Calculated properties

We ran EAM (force field) on Ta2Mo3 (space group I4/mmm) (remark: without LO-TO splitting) and found that its highest-frequency Γ mode without LO–TO splitting is 212 cm⁻¹.
We ran PBEsol on CoFeB₂ (space group Amm2) (remark: without LO-TO splitting) and found that its highest-frequency Γ mode without LO–TO splitting is 700 cm⁻¹.
We ran PET-OMAD-S (machine-learned potential) on CdHgZn₂S₄ (space group P4̄2m) (+3.6% shear strain between [110] and [001]) (remark: without LO-TO splitting) and found that its highest-frequency Γ mode without LO–TO splitting is 303 cm⁻¹.
When zircon-type LuVO₄ (-1.2% uniaxial strain along [001]) is calculated with r2SCAN (remark: without LO-TO splitting), the highest-frequency Γ mode without LO–TO splitting is 927 cm⁻¹. Experimentally, unstrained LuVO4 (I41/amd) has a highest zone-centre phonon of 899 cm⁻¹ (Raman).
We ran r2SCAN on Na₂YBiTe₄ (space group P2/m) (-2% biaxial strain in the (100) plane) (remark: without LO-TO splitting) and found that its highest-frequency Γ mode without LO–TO splitting is 178 cm⁻¹.
When CaCd₂Sb₂ (space group P3̄m1) (at 4 GPa) is calculated with PBEsol (remark: without LO-TO splitting), the highest-frequency Γ mode without LO–TO splitting is 184 cm⁻¹.
We ran PBEsol on SbB3P2As2 (space group P3m1) (on the lattice of AlB3P2As2) (remark: without LO-TO splitting) and found that its highest-frequency Γ mode without LO–TO splitting is 802 cm⁻¹.
We ran PET-OMAD-S (machine-learned potential) on SrCuSeF (space group P4/nmm) (-1% uniaxial strain along [110]) (remark: without LO-TO splitting) and found that its highest-frequency Γ mode without LO–TO splitting is 302 cm⁻¹.
We ran PBEsol on MgTiO₃ (space group Cmc2₁) (remark: without LO-TO splitting) and found that its highest-frequency Γ mode without LO–TO splitting is 735 cm⁻¹. Measurements on MgTiO3 (R-3) find a highest zone-centre phonon of 714 cm⁻¹ (powder, 293 K, Raman spectroscopy).
We ran PET-OMat-S (machine-learned potential) on Sn₄SSeTe₂ (space group R3̄m) (at 3 GPa) (remark: without LO-TO splitting) and found that its highest-frequency Γ mode without LO–TO splitting is 195 cm⁻¹.
We ran rVV10 on Zr₂Sn₃S₁₀ (space group P3̄m1) (remark: without LO-TO splitting) and found that its highest-frequency Γ mode without LO–TO splitting is 334 cm⁻¹.
We ran PET-OMAD-S (machine-learned potential) on Be₂SnGeP₄ (space group I4̄) (remark: without LO-TO splitting) and found that its highest-frequency Γ mode without LO–TO splitting is 608 cm⁻¹.
We ran r2SCAN on CsAsH₂ (space group Cm) (remark: without LO-TO splitting) and found that its highest-frequency Γ mode without LO–TO splitting is 2160 cm⁻¹.
When CuPtF₆ (space group R3̄) (+2% uniaxial strain along [0001], other dimensions held) is calculated with SevenNet-0 (machine-learned potential) (remark: without LO-TO splitting), the highest-frequency Γ mode without LO–TO splitting is 514 cm⁻¹.
When LuCuNO (space group P4/mmm) is calculated with PBEsol (remark: without LO-TO splitting), the highest-frequency Γ mode without LO–TO splitting is 578 cm⁻¹.
When Lu2Zn2AsSbO2 (space group P4mm) is calculated with PBEsol (remark: without LO-TO splitting), the highest-frequency Γ mode without LO–TO splitting is 501 cm⁻¹.
We ran PBEsol on HfTiMoZn (space group F-43m) (remark: without LO-TO splitting) and found that its highest-frequency Γ mode without LO–TO splitting is 218 cm⁻¹.
When MgBeSi₂As₄ (space group I4̄) is calculated with PET-OMAD-S (machine-learned potential) (remark: without LO-TO splitting), the highest-frequency Γ mode without LO–TO splitting is 489 cm⁻¹.
When LiRh₂Sn (space group Fm3̄m) is calculated with HSE06 (remark: without LO-TO splitting), the highest-frequency Γ mode without LO–TO splitting is 405 cm⁻¹.
We ran PBEsol on InAl₂GaAsBi₃ (space group Pm) (at 3 GPa) (remark: without LO-TO splitting) and found that its highest-frequency Γ mode without LO–TO splitting is 330 cm⁻¹.
When PbSnSSe (space group P2/m) (-0.5% uniaxial strain along [100]) is calculated with r2SCAN (remark: without LO-TO splitting), the highest-frequency Γ mode without LO–TO splitting is 204 cm⁻¹.
When Ti₄Ni₃Cu (space group Pmmm) is calculated with r2SCAN (remark: without LO-TO splitting), the highest-frequency Γ mode without LO–TO splitting is 283 cm⁻¹.
We ran r2SCAN on PbCuAgGeS₃Se (space group P1) (remark: without LO-TO splitting) and found that its highest-frequency Γ mode without LO–TO splitting is 384 cm⁻¹.
We ran MACE-MPA-0 (machine-learned potential) on TiV₃Mo₂C₃ (space group P3m1) (remark: without LO-TO splitting) and found that its highest-frequency Γ mode without LO–TO splitting is 595 cm⁻¹.
When NbAs (space group I4₁md) is calculated with PBEsol (remark: without LO-TO splitting), the highest-frequency Γ mode without LO–TO splitting is 271 cm⁻¹. In experiments on it, the highest zone-centre phonon is 268 cm⁻¹ (at room temperature, by Raman spectroscopy, on a single crystal).
When LiIrS₂ (space group P3̄m1) is calculated with rev-vdW-DF2 (remark: without LO-TO splitting), the highest-frequency Γ mode without LO–TO splitting is 356 cm⁻¹.
We ran rVV10 on H₂SeCl (space group P1) (at 2 GPa) (remark: without LO-TO splitting) and found that its highest-frequency Γ mode without LO–TO splitting is 2224 cm⁻¹.
We ran PET-OMat-S (machine-learned potential) on In₂AlGaB₂P₆ (space group P1) (remark: without LO-TO splitting) and found that its highest-frequency Γ mode without LO–TO splitting is 682 cm⁻¹.
We ran HSE06 on Ga₂Se₂Te (space group I4₁md) (remark: without LO-TO splitting) and found that its highest-frequency Γ mode without LO–TO splitting is 288 cm⁻¹.
We ran PBEsol on BaPtSi₃ (space group I4mm) (remark: without LO-TO splitting) and found that its highest-frequency Γ mode without LO–TO splitting is 341 cm⁻¹.
We ran Stillinger-Weber (force field) on ordered CdS₀.₇₅Te₀.₂₅ (space group P4̄m2) (remark: without LO-TO splitting) and found that its highest-frequency Γ mode without LO–TO splitting is 377 cm⁻¹.
We ran PBEsol on CaSc₂TiO₆ (space group R3) (remark: without LO-TO splitting) and found that its highest-frequency Γ mode without LO–TO splitting is 671 cm⁻¹.